DFT results

Compound, Space group, System, Theory, Result, measured
cubic LiTaNi4, F-43m, ISPIN = 1, r²SCAN, volume per atom 12 A^3/atom, -
beta-copper(II) orthovanadate, -, -, r²SCAN, computed band gap 1.2 eV, "Cu3V2O8 (phase not stated): band gap = 2.0 eV (n-type, approximate)"
monoclinic K2CoBr3F, Cm, -, "the learned potential PET-OMATPES, at its own relaxed structure and not DFT's", MLIP-relaxed volume 34.45 A^3/atom; MLIP formation energy (MLIP-relaxed structures) -1.737 eV per atom; ΔE_MLIP vs. competing phases (all phases MLIP-relaxed) 65 meV atom⁻¹, -
LaGdSc2O6, Pmc21, -, PBE, theoretical density 6.09 g cm⁻³; energy relative to competing phases 13 meV atom⁻¹; cohesive energy (E_coh) 6.99 eV per atom, -
orthorhombic HfNiGe, Pnma, compare: structure, LDA, volume in the local-density approximation 14.48 A^3/atom; formation energy in the local density approximation -0.822 eV per atom, -
CsCrSnBi2, Pm, -, r²SCAN, formation energy from the elements -0.1 eV per atom, -
cubic RbMnFeF6, F-43m, -, r2SCAN+U, volume per atom 15 A^3/atom, -
cubic Cs2MnVI6, Fm-3m, -, r2SCAN+U, formation energy from the elements -1.2 eV per atom, -
monoclinic Sr2Lu2S5, C2/m, -, r2SCAN+rVV10, theoretical density 5.14 g cm⁻³; cohesive energy (E_coh) 5.52 eV per atom, -
orthorhombic AgTe, Pmmn, -, r²SCAN, theoretical density 7.27 g cm⁻³; energy relative to competing phases 29 meV atom⁻¹; cohesive energy (E_coh) 2.61 eV per atom; total DOS at the Fermi energy 0.37 per eV per atom, "AgTe (empressite, Pnma): density = 7.51 g/cm³ (298 K, specific gravity)"
tetragonal lead tungsten oxide, I41/amd, compare: structure, PBE, PBE-optimized volume 17.96 A^3/atom; GGA-PBE formation energy E_form -1.919 eV per atom, "PbWO4 (I41/a): volume = 14.89 Å³/atom (diffraction), formation enthalpy = -1121 kJ/mol, or -1.937 eV/atom (298 K, Kubaschewski's thermochemical tables)"
Rb2CoO3, Cmcm, -, PBE, formation energy from the elements -1.2 eV per atom, -
hexagonal Y3BeB5, P-62m, -, PBE, elastic shear modulus 122 GPa; E 285 GPa, -
orthorhombic NaYHf2O6, Imm2, -, r²SCAN, theoretical density 7.35 g cm⁻³; energy relative to competing phases 53 meV atom⁻¹; cohesive energy (E_coh) 7.00 eV per atom, -
CrW3N6, C2/m, -, r²SCAN, elastic shear modulus 220 GPa; E 536 GPa, -
orthorhombic Cs4PbO4, Cmcm, -, r²SCAN, volume per atom 27 A^3/atom, Cs4PbO4 (P21/c): volume = 26.64 Å³/atom (diffraction)